| Crystal | Space group | System | Theory | Remark | Result | experiment |
|---|---|---|---|---|---|---|
| Pt3Cd3Ga2 | Pmm2 | +1.6% uniaxial strain along [001] | GGA-PBE | doubtful | lattice constant c 4.942 Å | - |
| CdP2 (cadmium diphosphide) | I4_122 | - | r²SCAN | - | calculated lowest direct band-gap energy E_dir 1.784 eV | CdP2 (P43212): band gap = 2.02 eV (single crystal, 293 K) |
| yttrium gallium nitride Y3Ga4N7 | C2/m | - | PET-OMat-S (machine-learned potential) | - | volume 12 Å3/atom | - |
| TiTaRu2 intermetallic | Fm-3m | - | GGA-PBEsol | - | ⟨v_F⟩ 3.344 10⁵ m/s | - |
| SbScSe2Te | - | nanosheet, +1% biaxial strain in its plane | rSCAN | doubtful | valence band maximum below the vacuum level 6.4 eV | - |
| lithium strontium tin sulfide Li2SrSnS4 | I-42m | -1.2% uniaxial strain along [100] | GGA-PBEsol | without LO-TO splitting | highest optical phonon frequency at Γ 388 cm⁻¹ | - |
| CaAl2SnO6 | R32 | - | SevenNet-0 (machine-learned potential) | - | E_form -2.5 eV atom⁻¹ | - |
| zirconium germanide Zr5Ge3 | P6_3/mcm | - | WC | - | density of states within about 0.4 eV of the Fermi energy 0.506 states/eV per atom | - |
| GeO4Si | P1 | at 2 GPa | r²SCAN | doubtful | cell parameter along the b axis 7.119 Å | - |
| CsFeGe3O8 | C2 | - | r²SCAN | - | largest atomic spin magnetic moment 4.050 μB | - |
| lead niobium oxide PbNbO3 | Pm-3m | on the lattice of CaNbO3 | GGA-PBE | - | density of states within about 0.2 eV of the Fermi energy 0.363 states/eV per atom | - |
| wurtzite cadmium sulfide | P6_3mc | +2.4% biaxial strain in the (0001) plane, other dimensions held | GGA-PBEsol | - | calculated lowest direct band-gap energy E_dir 0.985 eV | unstrained CdS (P63mc): band gap = 2.4 eV (295 K) |